yttrium silver silicide YAg3Si2 (P6/mmm) by MACE-MPA-0 (machine-learned potential) -> single-crystal elastic constant C44 33.40 GPa
Ge7 Si1 (Pmm2), ε_biax = +2% in the (100) plane by CHGNet 0.3.0 (machine-learned potential) -> total energy per atom referenced to zero strain 2.193 meV per atom, average in-plane normal stress (+ tensile, − compressive) 0.804 GPa
PdCoO2 delafossite, pressure: 3 GPa by DFT (PBE) -> lattice constant a 2.844 Å, lattice parameter c 17.79 Å, mass per unit volume 7.893 g/cm^3, average nearest-neighbor distance 1.928 Å, d_min(O–first shell) 1.903 Å, longest O bond length in the first coordination shell 2.001 Å; vs experiment: PdCoO2 (delafossite, R-3m) at ambient pressure: a = 2.83, c = 17.743 Å
tetragonal zirconium oxide, ε_biax = +3.6% in the (001) plane by PET-OMAD-S (machine-learned potential) (remark: without LO-TO splitting) -> top zone-centre optical mode 611 cm^-1; vs experiment: unstrained ZrO2 (tetragonal, P42/nmc): highest zone-centre phonon 648 cm⁻¹ (powder, Raman spectroscopy)
Ge4 S1 Sn1 Te4 (R3m) by DFT (PBE) (remark: doubtful: it includes the strain energy of another functional's geometry) -> formation enthalpy -0.2 eV per atom
Al3 As2 P1 (Imm2), uniaxially strained by +2% along [010] by PBEsol+SOC -> average electron effective mass 0.32 m₀
clausthalite (lead(II) selenide) by DFT (PBE) -> bulk modulus B0 47 GPa; vs experiment: bulk modulus 47.9 GPa (rock salt, 298 K, high-pressure neutron powder diffraction)
SrCaTi2O6 (Cmcm), -1% biaxial strain in the (001) plane by DFT (PBE) -> calculated smallest direct gap 2.066 eV
strontium europium oxide SrEu3O4 (Pm-3m) by r2SCAN meta-GGA -> net magnetization 2.6 μB per atom
hcp niobium metal by DFT (PBE) -> mass per unit volume 8.306 g/cm^3, average nearest-neighbor distance 2.862 Å, lattice constant a 2.862 Å, lattice parameter c 5.237 Å, average Nb-site bond length (12 nearest neighbors) 2.979 Å; vs experiment: Nb (bc cubic, Im-3m): density 8.57 g/cm³ (293 K)
Zn6AlBi (R-3m) by DFT-LDA -> D(E) averaged from about 0.2 eV below to about 0.2 eV above EF 0.363 states/eV per atom
lead manganese iodide PbMnI4 (R-3m), ε_biax = +1% in the (0001) plane by DFT-LDA -> net magnetization 0.8 μB per atom
hafnium titanium oxide HfTi3O8 (C222), ε_biax = -1% in the (001) plane by GFN1-xTB (tight binding) -> volume per atom 11 Å³/atom
Na3CaLaSe4 (P-43m) by rSCAN (remark: doubtful: it includes the strain energy of another functional's geometry) -> formation enthalpy -1.5 eV per atom
Na2Zn2O3 (P21/c), -1.2% biaxial strain in the (100) plane by r2SCAN meta-GGA -> lattice constant a 5.806 Å, unit cell dimension b 5.805 Å, lattice parameter c 5.852 Å, mass per unit volume 4.256 g/cm^3, average nearest-neighbor distance 2.039 Å, d_min(Zn–first shell) 1.939 Å
Zr2S3Se (P3m1) by B3LYP -> calculated bandgap 1.6 eV
cubic AlBiO3, pressure: 2.5 GPa by PBEsol+D3 -> average electron effective mass 0.19 m₀
W (Im-3m) by r2SCAN meta-GGA -> D(E) averaged from about 0.2 eV below to about 0.2 eV above EF 0.393 states/eV per atom, average electron speed at the Fermi level 8.665 10⁵ m/s
rutile magnesium difluoride (P4_2/mnm), -3.6% (001) biaxial strain, out-of-plane dimension fixed by DFT (PBEsol) (remark: without LO-TO splitting) -> top zone-centre optical mode 563 cm^-1; vs experiment: unstrained MgF2 (rutile, P42/mnm): highest zone-centre phonon 511.2 cm⁻¹ (single crystal, 300 K, Raman spectroscopy)
CuMgSe2 (P-6m2) by SevenNet-0 (machine-learned potential) (remark: doubtful: it includes the strain energy of another functional's geometry) -> formation enthalpy -0.5 eV per atom
PbSi3C2Ge2 (Cm), +0.5% biaxial strain in the (001) plane by DFT (PBEsol) -> lattice constant a 11.01 Å, unit cell dimension b 3.096 Å, lattice parameter c 8.596 Å, mass per unit volume 5.313 g/cm^3, average nearest-neighbor distance 2.102 Å, d_min(Si–first shell) 1.842 Å
As2 Mg3 O2 Sr2 (I4/mmm) by MACE-MPA-0 (machine-learned potential) -> single-crystal elastic constant C44 43.63 GPa
cubic barium titanium oxide (Pm-3m) by PBEsol0 -> calculated smallest direct gap 3.854 eV; vs experiment: band gap 3.41 eV (thermal gap from high-temperature equilibrium conductivity (above 600 C), conductivity minimum vs PO2)
hexagonal zinc telluride (P6_3mc) by DFT (PBE) -> calculated smallest direct gap 1.095 eV; vs experiment: ZnTe (P63mc): band gap 2.3 eV (nanostructure, micro-photoluminescence of single nanowires at room temperature)
Ge1 Mg2 O4 Zn1 (P4/mmm) by DFT (PBEsol) -> formation enthalpy -1.9 eV per atom
rock-salt SrSe (Fm-3m) by GW (G0W0 from PBE) -> calculated smallest direct gap 4.104 eV; vs experiment: smallest direct gap 4.47 eV (NaCl type, single crystal, 2 K, direct gap at X point)
Ga3 S4 Sb1 (I4/mmm), ε_biax = -4.5% in the (001) plane by r2SCAN meta-GGA -> lattice constant a 5.185 Å, lattice parameter c 11.15 Å, mass per unit volume 5.085 g/cm^3, average nearest-neighbor distance 2.578 Å, d_min(S–first shell) 2.547 Å, longest S bond length in the first coordination shell 3.030 Å
In2PAs (P-4m2), +4.5% uniaxial strain along [001] by DFT (PBEsol) -> frequency of the lowest Γ-point optical mode (negative values denote imaginary frequencies) 58.89 cm^-1
scandium niobium indium carbide ScNbInC (P-6m2) by PET-OMat-S (machine-learned potential) -> single-crystal elastic constant C44 57.34 GPa
Sr-Co-Ag compound Sr2CoAg (Pnma) by DFT (PBE) -> volume per atom 29 Å³/atom
Ge3 O8 Si1 (P2/m) by rigid-ion Morse (force field) -> volume per atom 9 Å³/atom
VMoO5 (vanadyl molybdate), 2D sheet, uniaxial ΔL/L0 = -1% along the in-plane direction orthogonal to a shortest lattice vector by DFT (PBEsol) -> E_vac − EF 5.5 eV